GW (G0W0 from LDA) run on potassium chloride finished: calculated electronic band gap = 8.1 eV [lab value: band gap = 8.4 eV (direct)]
HSE06 run on scheelite-type potassium pertechnetate, 6 GPa finished: calculated electronic band gap = 4.5 eV
HSE06@PBE run on Cd3Se2Te [Cmc21], -2% biaxial strain in the (010) plane finished: calculated electronic band gap = 1.0 eV
PBE0@PBE run on silicon carbide [No. 156], under biaxial strain of -1.5% in the (0001) plane finished: calculated electronic band gap = 3.2 eV [lab value: unstrained SiC (4H, P63mc): band gap = 3.28 eV]
PBE run on In2Ga2SeTe3 [No. 42], under biaxial strain of +1.5% in the (100) plane finished: calculated electronic band gap = 0.3 eV
PBE run on Sr2HfZrO6 [No. 87], keeping the Sr2HfTiO6 lattice finished: calculated electronic band gap = 4.0 eV
PBEsol run on HgSbSeS2, 2D slab finished: calculated electronic band gap = 1.0 eV
LAK run on AlBNSb [No. 8], -0.75% axial strain in the [010] direction finished: calculated electronic band gap = 0.0 eV
GW (G0W0 from PBE) run on wurtzite indium phosphide finished: calculated electronic band gap = 1.1 eV [lab value: InP (P63mc): band gap = 1.42 eV (nanostructure, 300 K, photoluminescence)]
HSE06 run on K2VSbO6 [No. 225], 9 GPa finished: calculated electronic band gap = 2.5 eV
GW (G0W0 from PBE) run on AlB3N4 [No. 6], shear strain of +5.4% between the [100] and [010] directions finished: calculated electronic band gap = 4.1 eV
PBE0@PBE run on zinc-blende SiGe, under biaxial strain of +1.6% in the (110) plane finished: calculated electronic band gap = 1.6 eV [lab value: Si0.5Ge0.5 (alloy, amorphous): optical gap = 1.43 eV (film, hydrogenated a-Si,Ge:H, about 50 at.% Ge, magnetron sputtered, Tauc plot)]
HSE06 run on Sn3P2 [No. 224] finished: calculated electronic band gap = 0.0 eV
r2SCAN+D3(BJ) run on Ba2Pd7Hg3O14 [No. 12], +1.2% axial strain in the [001] direction finished: calculated electronic band gap = 0.0 eV
PBE run on tetragonal Be12Ti, under biaxial strain of +1.5% in the (100) plane finished: calculated electronic band gap = 0.0 eV
PBE0 run on Mg2ZrO4 [No. 74] finished: calculated electronic band gap = 6.4 eV
PBE0 run on MoSeTe [P3m1], P3m1 order with 7% unlike pairs finished: calculated electronic band gap = 1.5 eV
r2SCAN run on Ni4TiSiO8 [No. 216] finished: calculated electronic band gap = 2.3 eV
rVV10 run on SnPbSeTe [No. 160] finished: calculated electronic band gap = 0.2 eV
revPBE run on SrO2 [Cmcm] finished: calculated electronic band gap = 2.7 eV
WC run on CaSrHg2 [No. 225] finished: calculated electronic band gap = 0.0 eV
LDA (VWN) run on HgAl5 [No. 10] finished: calculated electronic band gap = 0.0 eV
HSE06@PBE run on K6TaNbSe16 [No. 5] finished: calculated electronic band gap = 1.6 eV
PBE run on GaSbS3, 2D slab finished: calculated electronic band gap = 1.2 eV
LDA run on Mo4S2Se3Te3 [No. 6], +1.5% axial strain in the [100] direction finished: calculated electronic band gap = 0.0 eV
PBEsol run on ZrTa5C6 [No. 12] finished: calculated electronic band gap = 0.0 eV
GW (G0W0 from PBE) run on Cu2InGaO4 [No. 164] finished: calculated electronic band gap = 1.5 eV
HSE06@PBE run on calcium peroxide [No. 139] finished: calculated electronic band gap = 5.2 eV
HSE06@PBE run on In2GaP3 [No. 44], +0.75% axial strain in the [100] direction finished: calculated electronic band gap = 1.8 eV
LDA run on Al3AsSb2 [No. 156] finished: calculated electronic band gap = 0.5 eV
PBEsol run on CaYSbS [No. 123] finished: calculated electronic band gap = 0.0 eV
HSE06@PBE run on Na2TaNbO6 [Pmm2] finished: calculated electronic band gap = 4.0 eV